Computed values

We ran PBEsol+D3(BJ)-ATM on ThO$_2$ (thoria) (space group No. 225) (+2% equibiaxial strain in (001)) and found that its volume is 14.5 Å³/atom. When unstrained ThO2 (Fm-3m) is measured, the volume is 14.57 Å³/atom (diffraction). We ran PBE+D3 on a sheet of InS (+0.8% biaxial strain in its plane) and found that its ionization potential is 6.23 eV. We ran r²SCAN on w-aluminum nitride and found that its volume is 10.4 Å³/atom. Measurements on it find a volume of 10.43 Å³/atom (diffraction). We ran LDA on CsKO (space group No. 216) and found that its volume is 23.9 Å³/atom. We ran PET-MAD-S 1.6 (machine-learned potential) on TaNb$_2$ZrN$_4$ (space group No. 160) and found that its bulk modulus is 238 GPa. We ran PBEsol on a two-dimensional (2D) nanosheet of BiSbTe$_3$ and found that its ionization potential is 5.15 eV. We ran TASK on KInS2 (space group R-3m) (-0.75% biaxial strain in the (0001) plane) and found that its computed smallest direct gap is 3.576 eV. When BaCaYBiO$_6$ (space group No. 216) is calculated with MACE-MPA-0 (machine-learned potential), the formation energy is -2.44 eV/atom.